MoVSe4, sheet / LDA (remark: doubtful) / work function: 5.69 eV
CoCu (space group P3m1, #156), (0001) plane strained biaxially by +0.5% / PBE / strain normal to the (0001) plane: -0.298 %
MgZnO₂ (space group Pmn2₁, #31), at 5 gigapascals / PBEsol / lowest optical phonon at the zone centre (negative if imaginary): 101.9 cm⁻¹ / mean electronic relative permittivity: 3.709
Mn₂Fe₂PtNi₅ (space group P4mm, #99), -1% [001] uniaxial strain / PBEsol / net magnetic moment: 1.61 μB/atom
Ac3In (space group P63/mmc) / AM05 / density of states within about 0.2 eV of the Fermi level: 1.306 states/eV per atom
AlSc₂Ga₃N₆ (space group P3m1, #156), +2% [0001] uniaxial strain / PBE / calculated smallest direct gap: 1.738 eV
Co21B6Sn2 (space group Fm-3m) / PBE / volume: 10.2 Å³/atom
Ba₂CuSe₃ (space group P6̄, #174) / SevenNet-0 (machine-learned potential) (remark: without LO-TO splitting) / highest zone-center phonon frequency: 247 cm-1
Ga₂AlN₃ (space group Cm, #8), (100) plane strained biaxially by -4.5% / HSE06@PBE / calculated band gap: 3.85 eV; vs experiment: Ga2AlN3 (alloy, P63mc): band gap = 4.09 eV (film, photoluminescence peak)
Al3NPAs (space group P3m1), +0.75% uniaxial strain along [0001] / vdW-DF-cx / volume: 18.1 Å³/atom
Ta₅MoC₆ (space group P3̄m1, #164) / PBE / volume: 11.1 Å³/atom
LiInTa2N4 (space group I-4m2), on the lattice of LiBiTa2N4 / PBEsol / density of states within about 0.2 eV of the Fermi level: 0.385 states/eV per atom
SnS (space group Fm-3m), on the lattice of SnSe / r²SCAN / shear modulus (Hill average): 25.59 GPa / Young's modulus (Hill average): 61.99 GPa / elastic constant C11: 86.03 GPa / elastic constant C12: 10.70 GPa / elastic constant C44: 19.66 GPa / Poisson's ratio (Hill average): 0.211; vs experiment: unstrained SnS (Pnma): shear modulus = 14.5 GPa (ultrasonic pulse echo), Young's modulus = 39.6 GPa (ultrasonic pulse echo), Poisson's ratio = 0.37 (ultrasonic pulse echo)
TaMoSe₄ (space group P6̄m2, #187) / PBE+D3(BJ) / volume: 20.5 Å³/atom
GaBP₂ (space group P4̄m2, #115) / PBEsol / bulk modulus: 117 GPa
wurtzite ZnTe (space group P63mc), at 2 GPa / Stillinger-Weber (force field) / volume: 27.4 Å³/atom; vs experiment: ZnTe (P63mc) at ambient pressure: volume = 27.59 Å³/atom (diffraction)
Gd₂O₃ (space group C2/m, #12) / PBE / largest spin moment on one atom: 6.772 μB
olivine-type LiCoPO₄, +1.5% [010] uniaxial strain / PBE / lattice constant a: 9.103 Å / lattice constant b: 6.438 Å / lattice constant c: 4.900 Å / density: 3.720 g/cm³ / mean distance to the nearest neighbour: 1.687 Å / shortest distance from Co to its first shell of neighbours: 1.987 Å; vs experiment: LiCoPO4 (Pnma): a = 10.211, b = 5.921, c = 4.706 Å (298 K, diffraction, on the paper's own axes)
eta-AuSn₄ (space group Ccce, #68) / PET-OMAD-S (machine-learned potential) / volume: 24.8 Å³/atom; vs experiment: AuSn4 (Aea2): volume = 24.84 Å³/atom (diffraction)
Co₂CuAl₃ (space group C2/m, #12), (001) plane strained biaxially by -3.6% / EAM (force field) (remark: doubtful: it relaxed to a cell whose proportions differ from the given one's by over 8%) / energy relative to the unstrained cell: 17.94 meV/atom / mean in-plane stress, positive in tension: -5.585 GPa
NaCaFeF6 (space group P-31c) / PBE+U / formation energy: -3.30 eV/atom
rutile VO₂ (space group P4₂/mnm, #136), -2.4% [001] uniaxial strain / MACE-MPA-0 (machine-learned potential) / volume: 10.3 Å³/atom; vs experiment: unstrained VO2 (P42/mnm): volume = 9.77 Å³/atom (diffraction)
PbGeSi₂O₈ (space group C2, #5) / PBEsol / volume: 15.2 Å³/atom
YScN₂ (space group Imma, #74) / PET-OMat-S (machine-learned potential) / formation energy: -1.81 eV/atom